PbTe (space group P63/mmc), +1.6% uniaxial strain along [11-20] by GAM -> average volume per atom 39.5 Å3/atom; vs experimental value: unstrained PbTe (Fm-3m): volume 33.36 Å³/atom (120 K, diffraction)
GdPdZn2Al (space group Imm2) by HSEsol -> average volume per atom 18.2 Å3/atom
Y2InCu3O6 (space group C2/m) by r²SCAN+D3(BJ)-ATM -> average volume per atom 14.7 Å3/atom
Ta3Au2 (space group I4/mmm) by r²SCAN+SOC -> average volume per atom 17.5 Å3/atom
Nb9FeRu2 (space group C2/m) by BEEF-vdW -> average volume per atom 16.7 Å3/atom
zinc blende aluminum nitride, at 1.5 GPa by PET-MAD-S 1.6 (machine-learned potential) -> average volume per atom 10.4 Å3/atom; vs experimental value: AlN (P63mc) at ambient pressure: volume 10.43 Å³/atom (diffraction)
Ba2Cd2In (space group Immm) by r²SCAN+SOC -> average volume per atom 34.7 Å3/atom
IrGaAl2 (space group Cmcm) by LDA -> average volume per atom 14.9 Å3/atom
cadmium selenide (CdSe) (space group P21/m), at 1.5 GPa by HISS+SOC -> average volume per atom 28.3 Å3/atom; vs experimental value: CdSe (P63mc) at ambient pressure: volume 28.05 Å³/atom (diffraction)
Ag2ZnSiSSe3 (space group Cm), -2.4% biaxial strain in the (100) plane by PET-OMAD-S (machine-learned potential) -> average volume per atom 22.0 Å3/atom
Cd2As2O7 (space group C2/c) by MACE-MPA-0 (machine-learned potential) -> average volume per atom 14.5 Å3/atom; vs experimental value: Cd2As2O7 (C2/m): volume 13.55 Å³/atom (293 K, diffraction)
V4NiGaC2 (space group P-6m2) by MACE-MPA-0 (machine-learned potential) -> average volume per atom 11.5 Å3/atom
Ga2AlTe3 (space group C2/m), -2.4% uniaxial strain along [010] by r²SCAN+D3(BJ) -> average volume per atom 30.5 Å3/atom
scheelite zirconium germanate, +3% biaxial strain in the (001) plane by PBEsol -> average volume per atom 10.8 Å3/atom; vs experimental value: unstrained ZrGeO4 (I41/a): volume 10.41 Å³/atom (diffraction)
TaNiIr2 (space group I-4m2) by PBEsol -> average volume per atom 13.9 Å3/atom
IrNiCu (space group I4mm) by HISS -> average volume per atom 12.2 Å3/atom